DFT results

LaYS$_3$ in P3m1, trigonal was studied in MACE-MPA-0+D3(BJ) (machine-learned potential), where its volume per atom equals 24.5 A^3/atom.
Within DFT-PBE, YAgOS in I$\bar{4}$m2, tetragonal (6 GPa) is found to have a volume per atom of 17.2 A^3/atom.
ThCr$_2$B$_6$ in Immm, orthorhombic (uniaxial [001] strain of -1%) was studied in DFT-r2SCAN, where its volume per atom equals 9.4 A^3/atom. Measurements on unstrained ThCr2B6 (Immm) find a volume of 9.67 Å³/atom (diffraction).
Within DFT-PBEsol, LaGe2TaO6 in C2/m is found to have a volume per atom of 14.7 A^3/atom.
Within PET-OMat-S (machine-learned potential), Pt2Al9 in P21/c (+2.25% biaxial strain in the (001) plane) is found to have a volume per atom of 17.2 A^3/atom.
ordered Si$_{0.5}$Ge$_{0.5}$ in Pm, monoclinic (uniaxial [010] strain of +1.6%) was studied in DFT-PBE, where its volume per atom equals 22.3 A^3/atom.
Na$_3$Y$_3$Se$_5$S in Cm, monoclinic (4 GPa) was studied in DFT-PBEsol, where its volume per atom equals 22.6 A^3/atom.
fcc Ba was studied in PBE+D3(BJ), where its volume per atom equals 60.6 A^3/atom. In experiments on Ba (Im-3m), the volume is 62.50 Å³/atom (5 K, diffraction).
Sc$_2$GaN$_3$ in I4/mmm, tetragonal was studied in DFT-r2SCAN, where its volume per atom equals 10.9 A^3/atom.
Within DFT-PBE, IrNiGeSi in Pmn2$_1$, orthorhombic is found to have a volume per atom of 14.3 A^3/atom.
Within SevenNet-l3i5 (machine-learned potential), ZrMoN$_2$ in P$\bar{3}$m1, trigonal is found to have a volume per atom of 11.4 A^3/atom.
Within DFT-PBEsol, AgCu$_7$O$_4$ in P2/m, monoclinic is found to have a volume per atom of 13.1 A^3/atom.
Within PBE+D3(BJ), ZnSiN$_2$ in R3m, rhombohedral is found to have a volume per atom of 10.5 A^3/atom.
MgCd$_2$CoO$_4$ in Cm, monoclinic was studied in DFT-r2SCAN, where its volume per atom equals 13.9 A^3/atom.
CuAl$_3$ in Cmmm, orthorhombic was studied in EAM (force field), where its volume per atom equals 15.5 A^3/atom.
Within SCAN, Hf$_3$Ti$_4$N$_7$ in R$\bar{3}$m, rhombohedral (4 GPa) is found to have a volume per atom of 10.2 A^3/atom.
Within PET-OMat-S (machine-learned potential), cuprite (Cu$_2$O) (uniaxial [111] strain of -3%) is found to have a volume per atom of 13.1 A^3/atom. Measurements on unstrained Cu2O (Pn-3m) find a volume of 12.96 Å³/atom (diffraction).
Within DFT-PBEsol, MnS$_2$ in Pnma, orthorhombic is found to have a volume per atom of 15.6 A^3/atom. Experiment gives MnS2 (Pa-3) a volume of 18.76 Å³/atom (diffraction).
Within DFT-PBEsol, cubic perovskite PbZrO$_3$ is found to have a volume per atom of 14.2 A^3/atom. Experimentally, PbZrO3 (Pbam) has a volume of 14.25 Å³/atom (300 K, diffraction).
AlBNP in P-6m2 was studied in DFT (LDA), where its volume per atom equals 14.0 A^3/atom.
Within DFT-PBEsol, Zr2AlN in P63/mmc (+0.8% biaxial strain in the (0001) plane) is found to have a volume per atom of 16.3 A^3/atom.
Within DFT-PBE, LaCoNi$_8$In$_2$ in P4/mbm, tetragonal is found to have a volume per atom of 14.0 A^3/atom.
Co3Cu3Cd2N2 in P-4m2 (+2.4% biaxial strain in the (001) plane) was studied in DFT-PBE, where its volume per atom equals 12.2 A^3/atom.
MgZn$_2$O$_3$ in Cm, monoclinic (uniaxial [100] strain of +0.8%) was studied in DFT-PBE, where its volume per atom equals 12.4 A^3/atom.